Lattice constant c, by material and method

Ba2Nb5O9 (P4/mmm)
- calculated, PBEsol: 12.17 Å
- calculated, r²SCAN: 12.24 Å
- experiment: 12.226 Å (diffraction)
- experiment: 12.24 Å (X-ray diffraction)

VSb2 (I4/mcm)
- calculated, r²SCAN: 5.577 Å
- calculated, PBEsol: 5.51 Å
- experiment: 5.62 Å (CuAl2 type (C16))
- experiment: 5.635 Å (CuAl2 type)
- experiment: 5.63 Å (CuAl2 type)
- experiment: 5.637 Å (293 K, diffraction)

Hg2SiTe4 (I-4)
- calculated, r²SCAN: 12.27 Å
- experiment: 12.012 Å (293 K, powder X-ray diffraction)

LaGaGe (I41md)
- calculated, r²SCAN: 14.5 Å
- experiment: 14.581 Å (LaPtSi-type tetragonal, 300 K, powder XRD)

beta-KrF2
- calculated, HSE06+D3: 5.851 Å
- calculated, r2SCAN+rVV10: 5.732 Å
- experiment: 5.827 Å (193 K)

CIN (R3m)
- calculated, HSE06+D3: 5.861 Å
- experiment: 6.02 Å (hexagonal)

YbMg2Bi2 (P-3m1)
- calculated, PBE: 7.652 Å
- experiment: 7.652 Å (single crystal, single-crystal X-ray diffraction at 200 K)
- experiment: 7.665 Å (CaAl2Si2 type, trigonal, 300 K, neutron powder diffraction)
- experiment: 7.645 Å (173 K, diffraction)

SrNi2Ge2 (I4/mmm)
- calculated, r²SCAN: 10.36 Å
- calculated, PBE: 10.35 Å
- calculated, PBEsol: 10.16 Å
- experiment: 10.25 Å